Formula & Symmetry & Case & Method & Volume per atom [A^3/atom] & expt. \\
\hline
NiNbAl$_{2}$ & P4/mmm, no. 123 & - & MS1 & 14.3 & - \\
cesium tribromide & P$\bar{1}$, no. 2 & - & B1WC & 47.3 & - \\
Cs$_{2}$SrH$_{4}$ & I4/mmm, no. 139 & - & GGA-PBEsol & 25.0 & - \\
MgCoGe & P4/nmm & +1.5% biaxial strain in the (001) plane & DFT-LDA & 15.0 & - \\
ordered Mg$_{0.5}$Hg$_{0.5}$S & I$\bar{4}$2d, no. 122 & - & GGA-PBEsol & 23.8 & - \\
TiRh$_{2}$Al & Fm$\bar{3}$m, no. 225 & - & DFT-LDA & 13.5 & - \\
infinite-layer CaCuO$_{2}$ & - & +3% biaxial strain in the (100) plane & r²SCAN & 12.1 & - \\
ordered Ba$_{0.5}$Sr$_{0.25}$Ca$_{0.25}$ & Cmm2, no. 35 & - & PET-MAD-S 1.6 (machine-learned potential) & 55.3 & - \\
NaAg$_{2}$ScCl$_{6}$ & R3, no. 146 & - & GGA-PBEsol & 23.2 & - \\
zinc oxide & P6$_{3}$mc, no. 186 & -1% biaxial strain in the (11-20) plane & PET-MAD-S 1.6 (machine-learned potential) & 11.7 & - \\
PdSi$_{2}$ & I4/mcm, no. 140 & - & SevenNet-0 (machine-learned potential) & 14.9 & - \\
germanium disulfide & P4$_{2}$/nmc, no. 137 & - & HSE06+D3(BJ) & 21.4 & GeS2 (I-42d): volume = 22.88 Å³/atom (diffraction) \\
Zr$_{2}$Ag$_{3}$ & I4/mmm, no. 139 & - & rev-vdW-DF2 & 19.2 & - \\
indium monotelluride & R$\bar{3}$m, no. 166 & -0.8% biaxial strain in the (0001) plane & r²SCAN+D3(BJ) & 35.7 & unstrained InTe (Fm-3m): volume = 29.22 Å³/atom (diffraction) \\
Sr2PtAu3 & R-3m & - & r²SCAN & 22.0 & - \\
SiGe & R-3m & +0.75% biaxial strain in the (0001) plane & Tersoff (force field) & 21.5 & - \\